| Formula | Space group | Method | a [Å] | c-axis lattice parameter [Å] | expt. |
|---|---|---|---|---|---|
| SrFe2As2 | I4/mmm | optB88-vdW | 3.928 | 12.151 | a = 3.924, c = 12.364 Å (diffraction) |